First-principles data

Task: estimate the SOGGA result for neutral antisite tin on the magnesium sublattice in rhombohedral SnGa2MgO6 (space group R3, rhombohedral) (40-atom host supercell).
Answer: theoretical widest gap near the Fermi level 2.019 eV and theoretical gap between filled and empty levels 0.440 eV

Q: What does B3PW91 give for NbSb13Te21 (space group R3) (remark: doubtful)?
A: The theoretical widest gap near the Fermi level is 0.781 eV and the theoretical gap between filled and empty levels is 0.781 eV.

Task: estimate the DD-PBE0 result for La2YLuO6 (space group P21/c).
Answer: theoretical widest gap near the Fermi level 6.897 eV and theoretical gap between filled and empty levels 6.897 eV

Task: estimate the hybrid DFT (HSE06) result for a sulfur dopant on a selenium site (4-fold site) in orthorhombic BaSe3 (space group Cmcm, orthorhombic) (8.33% S-doped).
Answer: theoretical widest gap near the Fermi level 1.237 eV and theoretical gap between filled and empty levels 1.237 eV
Measurements on undoped BaSe3 (P-421m) find a band gap of 1.6 eV (powder, optical absorption edge).

Q: What does LDA+U give for a germanium dopant on a phosphorus site in triclinic MnLiPO5 (space group P-1, triclinic) (1/4 substitution) (remark: doubtful)?
A: The theoretical widest gap near the Fermi level is 1.306 eV.

Task: estimate the hybrid DFT (HSE06) result for a neutral native nitrogen interstitial in monoclinic Al6NAsSb4 (space group C2, monoclinic) (36-atom host supercell).
Answer: theoretical widest gap near the Fermi level 0.272 eV and theoretical gap between filled and empty levels 0.000 eV

Q: What does BLYP give for an indium dopant on a cadmium site (next to 1 S, 1 Se and 2 Te) in orthorhombic Cd4SSe2Te (space group Pma2, orthorhombic) (1/16 substitution)?
A: The theoretical widest gap near the Fermi level is 0.422 eV and the theoretical gap between filled and empty levels is 0.000 eV.

Task: estimate the HSE06+D3(BJ) result for In substituting for Si in SiS2 (space group P21/c) (25% In).
Answer: theoretical widest gap near the Fermi level 2.144 eV, theoretical gap between filled and empty levels 1.042 eV, net spin moment of the cell 1 μB and largest spin moment on one atom 0.367 μB

Task: estimate the AM05 result for a neutral lead vacancy defect (site 3 of 4) in triclinic Pb8S4SeTe3 (space group P-1, triclinic) (32-atom host supercell).
Answer: theoretical widest gap near the Fermi level 0.802 eV and theoretical gap between filled and empty levels 0.000 eV

Task: estimate the r2SCAN+D3(BJ)-ATM result for As substituting for S (next to 1 Hg and 3 Zn) in Cd2HgZn3S6 (space group P3m1) (1 in 18) (remark: doubtful: the moment doesn't fit the electron count, so bands are partly filled on this k-mesh).
Answer: theoretical widest gap near the Fermi level 1.206 eV and theoretical gap between filled and empty levels 0.000 eV

Q: What does mBJ give for a neutral native silicon interstitial in cubic Si3As4 (space group P-43m, cubic) (56-atom host supercell)?
A: The theoretical widest gap near the Fermi level is 0.550 eV and the theoretical gap between filled and empty levels is 0.000 eV.

Task: estimate the hybrid DFT (HSE06) result for a two-dimensional crystal of NiPt3O8.
Answer: theoretical widest gap near the Fermi level 2.341 eV and theoretical gap between filled and empty levels 2.341 eV

Q: What does sX-LDA give for a barium dopant on a strontium site in monoclinic TiZrSr2O6 (space group C2/m, monoclinic) (1/6 substitution)?
A: The theoretical widest gap near the Fermi level is 4.075 eV and the theoretical gap between filled and empty levels is 4.075 eV.

Task: estimate the DFT (r2SCAN) result for a selenium dopant on a gallium site in wurtzite GaP (space group P63mc, hexagonal) (4.17% Se-doped).
Answer: theoretical widest gap near the Fermi level 0.495 eV and theoretical gap between filled and empty levels 0.000 eV
In experiments on GaP (P63mc), the band gap is 2.19 eV (nanostructure, film, 10 K, photoluminescence excitation).

Q: What does DFT-PBEsol give for an iridium dopant on an arsenic site (3-fold site) in monoclinic As2Se3 (space group C2/m, monoclinic) (1/12 substitution)?
A: The theoretical widest gap near the Fermi level is 0.364 eV and the theoretical gap between filled and empty levels is 0.364 eV.
In experiments on undoped As2Se3 (amorphous), the optical gap is 1.76 eV (298 K, Tauc gap).

Q: What does PBE0+SOC give for triclinic Ga6InAs4Sb3 (space group P1, triclinic)?
A: The theoretical widest gap near the Fermi level is 0.953 eV and the theoretical gap between filled and empty levels is 0.953 eV.

Q: What does BEEF-vdW give for neutral interstitial argon in trigonal MnCa2Br6 (space group P-31m, trigonal) (27-atom host supercell)?
A: The theoretical widest gap near the Fermi level is 2.242 eV and the theoretical gap between filled and empty levels is 2.242 eV.

Q: What does hybrid DFT (HSE06) give for scheelite-type YVO4 (space group I41/a)?
A: The theoretical widest gap near the Fermi level is 4.370 eV and the theoretical gap between filled and empty levels is 4.370 eV.
As measured, YVO4 (I41/amd) has a band gap of 3.5 eV (host of activated phosphor).

Q: What does hybrid DFT (HSE06) give for Na substituting for Ag (5-fold site) in Ag6SiSO8 (space group I41/amd) (1 in 12) (remark: doubtful)?
A: The theoretical widest gap near the Fermi level is 1.315 eV.

Q: What does vdW-DF3-opt2 give for Sc substituting for Ge in GeBi2Te4 (space group R-3m) (1 in 4)?
A: The theoretical widest gap near the Fermi level is 0.736 eV and the theoretical gap between filled and empty levels is 0.000 eV.
Experiment gives undoped GeBi2Te4 (R-3m) a band gap of 0.23 eV.

Task: estimate the hybrid DFT (HSE06) result for a neutral native oxygen interstitial in cubic NbTa3K4O12 (space group Im-3m, cubic) (40-atom host supercell).
Answer: theoretical widest gap near the Fermi level 3.098 eV and theoretical gap between filled and empty levels 3.098 eV

Q: What does DD-RSH-CAM give for a germanium dopant on an aluminum site in monoclinic AlWO4 (space group C2/m, monoclinic) (1/6 substitution) (remark: doubtful)?
A: The theoretical widest gap near the Fermi level is 1.781 eV.

Q: What does hybrid DFT (HSE06) give for monoclinic NbOBrI2 (space group C2/m, monoclinic)?
A: The theoretical widest gap near the Fermi level is 1.397 eV and the theoretical gap between filled and empty levels is 1.397 eV.

Task: estimate the DFT (LDA) result for a neutral oxygen vacancy defect (4-fold site) in cubic Hf3SiO8 (space group P-43m, cubic) (48-atom host supercell).
Answer: theoretical widest gap near the Fermi level 2.243 eV and theoretical gap between filled and empty levels 2.243 eV